First-principles data

Crystal	Space group	Functional	Result	measured
ILaS	R-3m, no. 166	HSE06+D3	calculated direct band gap 3.81 eV; crystal density 4.95 g cm⁻³; energy above the lowest-energy combination of other phases 17 meV atom⁻¹	ILaS (orthorhombic, Pbca): density = 5.18 g/cm³ (X-ray density)
forsterite (Mg2SiO4)	Pnma	HSE	calculated direct band gap 6.69 eV	optical gap = 8.4 eV (optical absorption and reflectivity)
InS	P4122	HSE	calculated direct band gap 1.98 eV	InS (orthorhombic, Pnnm): smallest direct gap = 2.58 eV (single crystal, 10 K, optical absorption)
Cs2PoF6	P-3m1	HSE	calculated direct band gap 6.09 eV	-
KAlF4	P21/c	HSE	calculated direct band gap 9.65 eV	-
LiMgSb2Y	P3m1, no. 156	HSE	calculated direct band gap 1.87 eV	-
BaH4Pd	Immm, no. 71	HSE	calculated direct band gap 3.47 eV	-
As2Mn2Zn	P-4m2, no. 115	HSE	calculated direct band gap 1.22 eV	-